First-principles data

When monoclinic ScInAl2N4 (Cm) is calculated with r2SCAN, the theoretical VBM–CBM gap is 2.63 eV.
We ran rVV10 on monoclinic Cd5HgS4Se2 (C2) and found that its theoretical VBM–CBM gap is 0.52 eV.
When V3Ni2 (I4/mmm) (+2% uniaxial strain along [001], other dimensions held) is calculated with HSE06, the theoretical VBM–CBM gap is 0.00 eV.
When Mg3SSe2 (P3m1) is calculated with r2SCAN, the theoretical VBM–CBM gap is 3.41 eV.
When chalcopyrite copper indium telluride is calculated with PBEsol (remark: doubtful: the gap is so narrow that the bands may be crossed or inverted), the theoretical VBM–CBM gap is 0.04 eV. Experiment gives CuInTe2 (I-42d) a band gap of 1.0 eV.
When trigonal Zr2TaSiC4 (P3m1) (under biaxial strain of +1.5% in the (11-20) plane) is calculated with r2SCAN, the theoretical VBM–CBM gap is 0.00 eV.
When rhombohedral Sr2SeTe (R-3m) (using the Ca2SeTe cell parameters) is calculated with HSE06, the theoretical VBM–CBM gap is 2.07 eV.
We ran HSE06 on tetragonal FePdPt2 (P4/mmm) (uniaxially strained by -0.75% along [110]) and found that its theoretical VBM–CBM gap is 0.00 eV.